Computed values

S3 Ta1 Tl1 in Pnma, #62, geometry: r2SCAN
functional: G0W0@r2SCAN
calculated direct band gap: 1.43 eV
measured: optical gap 0.78 eV (at an unstated temperature)

B2 Bi2 O7 Zn1 in Pba2, #32
functional: HSE06+D3
calculated direct band gap: 3.95 eV

Ga1 N1, geometry: r2SCAN
functional: r2SCANh
calculated direct band gap: 3.07 eV
measured: band gap 3.4 eV (hexagonal)

vacancy-ordered double perovskite Cs2TeBr6 in Fm-3m, on the r2SCAN+rVV10 structure
functional: DD-r2SCANH with spin-orbit coupling
calculated direct band gap: 3.46 eV

Br6 Te1 Tl2 in P4/mnc, #128
functional: HSEsol
calculated direct band gap: 2.89 eV
measured: optical gap 2.06 eV (optical)

orthorhombic Ba2SiO4 in Pnma, on the r2SCAN structure
functional: mBJ
calculated direct band gap: 6.07 eV

Cs2 Ge3 S8 Zn1 in P21/c, #14
functional: r2SCANh
remark: it relaxed far from the starting structure
calculated direct band gap: 3.27 eV

Nd2 Te3 in Pnma, #62, using the r2SCAN-rVV10 relaxed structure
functional: LC-ωPBE
remark: 4f levels left out
calculated direct band gap: 4.31 eV
measured: Nd2 Te3 (Th3P4 type, I-43d): band gap 0.6 eV

As2 Ba1 Mn2 in I4/mmm, #139
functional: B3LYP
calculated direct band gap: 1.89 eV

As1 K3 Nb2 Se11 in Cc, #9, using the r2SCAN-rVV10 relaxed structure
functional: r2SCAN0
calculated direct band gap: 2.82 eV

Cs2AgBiCl6 double perovskite
functional: PBE0
calculated direct band gap: 4.60 eV

Tl-2212 (Tl2Ba2CaCu2O8)
functional: B3LYP
calculated direct band gap: 1.98 eV

Cs1 La1 O12 P4 in P21, #4
functional: B3LYP
calculated direct band gap: 7.37 eV

Ga1 Li1 S2 in Pna21, #33, geometry: r2SCAN
functional: G0W0@PBE
calculated direct band gap: 4.60 eV
measured: band gap 4.15 eV

double perovskite Ba2NiWO6
functional: HSE06+D3
calculated direct band gap: 4.69 eV
measured: band gap 3.2 eV (powder, UV-visible diffuse reflectance)

Al3 Li1 N4 Sr1 in P-1, #2, geometry: r2SCAN
functional: QSGW
calculated direct band gap: 6.06 eV

CsSCN in Pnma
functional: hybrid DFT (HSE06)
calculated direct band gap: 5.46 eV

CsCl-type CsBr in Pm-3m, on the r2SCAN+rVV10 structure
functional: G0W0@PBE
calculated direct band gap: 7.08 eV
measured: band gap 7.3 eV

scheelite-type CaMoO4, geometry: r2SCAN
functional: DD-r2SCANH with spin-orbit coupling
calculated direct band gap: 6.08 eV
measured: band gap 3.87 eV (powder, optical band gap)

cooperite (PtS)
functional: vdW-DF3-opt2
calculated direct band gap: 0.41 eV
measured: optical gap 0.8 eV (298 K)

rutile MnF2
functional: PBE+D3
remark: D3 may have made this false
calculated direct band gap: 2.30 eV
measured: band gap 9.0 eV (rutile)

S3 Ti1 in P21/m, #11
functional: PBE0
calculated direct band gap: 1.74 eV
measured: band gap 1.0 eV

Cs2 Hg1 S8 Sn3 in P212121, #19, using the r2SCAN-rVV10 relaxed structure
functional: B3LYP
remark: it relaxed far from the starting structure
calculated direct band gap: 2.88 eV
measured: band gap 2.72 eV (orthorhombic)

ZnBr2 in I41/acd
functional: r2SCAN0
calculated direct band gap: 5.78 eV